formula, symmetry, case, functional, remark, result, lab value
AlPt, Pm-3m, on the lattice of ScPt, DFT-r2SCAN, -, density of states N(E) averaged over approximately EF ± 0.2 eV 0.361 states/eV per atom, -
n = 2 Ruddlesden–Popper Sr3Ti2O7, -, -, DFT-r2SCAN, doubtful: two programs disagree under PBEsol, low-frequency dielectric constant 129.3, "static permittivity = 57.9 (Ruddlesden-Popper n=2, ceramic, 300 K, dielectric measurement)"
B3 BeS, -, -, PET-OMat-S (machine-learned potential), without LO-TO splitting, highest Γ-point phonon frequency 557 cm⁻¹, -
Mg2Cd3S4Se, "Imm2, No. 44", cell parameters taken from Mg2Zn3S4Se, DFT-PBEsol, -, lowest zone-center optical phonon frequency (negative if imaginary) -25.18 cm⁻¹; one-third of the trace of the high-frequency dielectric tensor 5.485; long-wavelength index of refraction (isotropic average) 2.342, -
Cs2AuAs, "Cmcm, No. 63", -, r²SCAN+rVV10, -, volume per atom 35.4 Å³/atom, -
TaCu3, "Fm-3m, No. 225", -, BEEF-vdW, -, volume per atom 13.6 Å³/atom, -
ScZrZn4Ga2, "P-6m2, No. 187", -, r²SCAN+SOC, -, density of states N(E) averaged over approximately EF ± 0.2 eV 0.481 states/eV per atom, -
Mg3HgS4, "Cmmm, No. 65", -, DFT-HSE06, without LO-TO splitting, highest Γ-point phonon frequency 321 cm⁻¹, -
Ga3B2As4Sb, Imm2, -, WC, -, volume per atom 20.2 Å³/atom, -
YHCl2, "P6_3/mmc, No. 194", -, rVV10, -, me* 0.79 m₀, -
Cs2Na3H5, "C2/m, No. 12", -, DFT-PBEsol, without LO-TO splitting, highest Γ-point phonon frequency 809 cm⁻¹, -
CsK3S2, "P-4m2, No. 115", -, DFT-HSE06, -, calculated direct band gap 3.106 eV, -
CaCdO2, "P4/mmm, No. 123", -, HSE12, -, volume per atom 13.4 Å³/atom, -
In3Ga2P2Sb3, "C2, No. 5", (010) in-plane biaxial strain of +0.8%, DFT-r2SCAN, -, lowest zone-center optical phonon frequency (negative if imaginary) 61.83 cm⁻¹, -
YCu4Ag, "F-43m, No. 216", -, MS2, -, enthalpy of formation -0.23 eV atom⁻¹, -
TeO3, R-3c, -3% biaxial strain in the (0001) plane, PET-MAD-S 1.6+D3(BJ) (machine-learned potential), -, strain energy 12.25 meV per atom; average in-plane stress (tensile positive) -6.141 GPa, -
AlSiP, "R3m, No. 160", (11-20) in-plane biaxial strain of +2.25%, PBEsol0, -, calculated direct band gap 3.140 eV, -
LiAg3TiSeS3, "R3m, No. 160", -, PBEsol+U, -, volume per atom 22.9 Å³/atom, -
BaPdSiGe2, "I4mm, No. 107", -, LAK, doubtful: it includes the strain energy of another functional's geometry, enthalpy of formation -0.39 eV atom⁻¹, -
Nb4Mo, "I4/m, No. 87", -, DFT-HSE06, -, volume per atom 17.3 Å³/atom, -
K3Au2I, "P4/mmm, No. 123", -, SevenNet-0 (machine-learned potential), -, enthalpy of formation -0.71 eV atom⁻¹, -
CaLa, "P4/nmm, No. 129", -, mBEEF, -, density of states N(E) averaged over approximately EF ± 0.2 eV 1.201 states/eV per atom, -
EuC2, I4/mmm, -, DFT-PBEsol, -, volume per atom 15.5 Å³/atom, "EuC2 (C2/c): volume = 18.70 Å³/atom (298 K, diffraction)"
Co2NiIn3, C2/m, -, DFT-r2SCAN, -, θD^el 282.0 K, -